Simulation summary

r²SCAN predicts that Ge4SSe3 in Pm, #6 (remark: doubtful: it includes the strain energy of another functional's geometry) has an enthalpy of formation of -0.22 eV atom⁻¹.
SevenNet-l3i5 (machine-learned potential) predicts that O6Ti2U in C2/m, #12 has an enthalpy of formation of -3.12 eV atom⁻¹. In the lab, it shows a formation enthalpy of -2978 kJ/mol (for the composition U₀.₉₇Ti₂.₀₃O₆, at 298 K, by oxide melt solution calorimetry).
MACE-MPA-0 (machine-learned potential) gives NaCl-type CeO an enthalpy of formation of -3.01 eV atom⁻¹.
PBEsol+D3 gives Cd2HgS4Zn in Amm2, #38 (remark: doubtful: it includes the strain energy of another functional's geometry) an enthalpy of formation of -0.61 eV atom⁻¹.
r²SCAN predicts that Au2BaS3SeSn in P1, #1 has an enthalpy of formation of -0.88 eV atom⁻¹.
SG4 predicts that BeMgP4Pb2 in I-4, #82 has an enthalpy of formation of 0.02 eV atom⁻¹.
HSE06 predicts that GaLa2Si5 in Amm2, #38 has an enthalpy of formation of -0.44 eV atom⁻¹.
vdW-DF-C09 predicts that Mg2Nb2O7 in C2/m (remark: doubtful: it includes the strain energy of another functional's geometry) has an enthalpy of formation of -2.87 eV atom⁻¹.
WC gives Ir4ScTi2V2Y in C222, #21 (remark: doubtful: it includes the strain energy of another functional's geometry) an enthalpy of formation of -0.62 eV atom⁻¹.
GGA-PBEsol gives O7Sc2Zr2 in C2/m, #12 an enthalpy of formation of -3.43 eV atom⁻¹.
HSE06 predicts that CuPt2 in I4/mmm, #139 (remark: doubtful: it includes the strain energy of another functional's geometry) has an enthalpy of formation of -0.13 eV atom⁻¹.
r²SCAN gives CaFeO8PtSr3 in Amm2, #38 an enthalpy of formation of -2.33 eV atom⁻¹.